Simulation summary

## rhombohedral Ti$_2$Zr$_2$MoC$_5$ in R3m, +3% equibiaxial strain in (0001)
GGA-PBEsol results
volume: 11.5 Å³ per atom

## trigonal ordered CdS$_{0.75}$Se$_{0.25}$ in P3m1
GGA-PBEsol results
remark: doubtful
mean electronic relative permittivity: 6.723
long-wavelength refractive index (mean over directions): 2.593
experiment: CdS0.75Se0.25 (alloy, P63mc): refractive index = 2.32 (film, transmission)